Simulation summary

| crystal | symmetry | system | functional | remark | theoretical band gap [eV] | experiment |
|---|---|---|---|---|---|---|
| Ruddlesden-Popper Ba₂ZrS₄ | - | geometry optimized at the r²SCAN+rVV10 level | G0W0@PBE | - | 1.65 | - |
| cubic perovskite caesium calcium chloride | - | geometry optimized at the r²SCAN+rVV10 level | LC-ωPBE | - | 12.22 | - |
| cubic YNiSb | F4̄3m | based on the r2SCAN crystal structure | HSE06 hybrid DFT | - | 0.44 | - |
| triclinic NaYbP₂S₆ | P1̄ | - | revPBE+D3 | - | 0.00 | - |
| orthorhombic Ba₂YGaTe₅ | Cmc2₁ | - | RPBE | - | 0.62 | band gap 1.08 eV (powder, diffuse reflectance) |
| K3SmGa3B12S12I | P6322 | - | optB88-vdW | 4f levels left out | 2.48 | optical gap 2.35 eV (diffuse reflectance) |
| cubic strontium difluoride | Fm3̄m | based on the r2SCAN crystal structure | PBE0 | - | 9.79 | - |
| monoclinic Li₂In₂GeSe₆ | Cc | geometry optimized at the r²SCAN+rVV10 level | G0W0@PBE | - | 2.48 | band gap 2.3 eV (powder) |
| orthorhombic potassium triniobate | Cmcm | based on the r2SCAN crystal structure | HISS | - | 4.91 | optical gap 3.06 eV (solid-state synthesis, photocatalyst powder) |
| trigonal SrCd₂Sb₂ | P3̄m1 | geometry optimized at the r²SCAN+rVV10 level | G0W0@r2SCAN | - | 0.74 | - |
| chalcopyrite copper aluminium disulphide | - | - | r2SCAN0 | - | 4.12 | band gap 3.49 eV (300 K, optical) |
| c-trizirconium tetranitride | - | based on the r2SCAN crystal structure | CAM-B3LYP | - | 4.39 | band gap 1.6 eV (cubic Th3P4 type, direct; spectroscopy combined with theory, soft X-ray spectroscopy) |
| zircon-type lutetium vanadate | I4₁/amd | - | LAK | - | 3.39 | band gap 3.8 eV (single crystal) |
| beta-cadmium diphosphide | P4₃2₁2 | - | PBE0 | - | 2.81 | band gap 2.02 eV (single crystal, 293 K) |
| scheelite-type calcium molybdenum oxide | - | - | DFT (PBEsol) | - | 3.36 | band gap 3.79 eV (tetragonal scheelite, powder, UV-vis diffuse reflectance) |
| trigonal BaCu₂GeS₄ | P3₁21 | based on the r2SCAN crystal structure | CAM-B3LYP | - | 5.14 | band gap 2.47 eV (powder) |